At the r2SCAN level, hexagonal Sc2W3N6 (P63/mmc) shows a calculated Eg of 0.0 eV. At the HSE06 level, trigonal Ba2La4Al3Ti2WO18 (P-3) shows a calculated Eg of 1.2 eV. According to r2SCAN, rhombohedral LiCrO3 (R3c) has a calculated Eg of 0.0 eV. At the r2SCAN level, orthorhombic Gd2Si2O7 (Pnma) shows a calculated Eg of 5.0 eV. At the r2SCAN level, orthorhombic LuFeSi (Pnma) shows a calculated Eg of 0.0 eV. According to r2SCAN, Nb2MoZn6 (Cmmm) has a calculated Eg of 0.0 eV. According to HSE06, orthorhombic Rb2AuBi (Cmcm) has a calculated Eg of 1.5 eV. According to HSE06, trigonal Mn2TcO6 (P-31m) has a calculated Eg of 2.1 eV. At the GW (G₀W₀@HSE06) level, rhombohedral In3As4Br9 (R3m) (start: HSE06) shows a calculated Eg of 2.5 eV. According to HSE06, monoclinic Sr3GdAl8O16 (P21) has a calculated Eg of 1.0 eV. According to G0W0 with spin-orbit coupling, monoclinic BiO2 (C2/c) has a calculated Eg of 2.5 eV. In the lab, it shows an optical gap of 2.0 eV (at an unstated temperature). According to r2SCAN, La5YGe4 (P312) has a calculated Eg of 0.0 eV.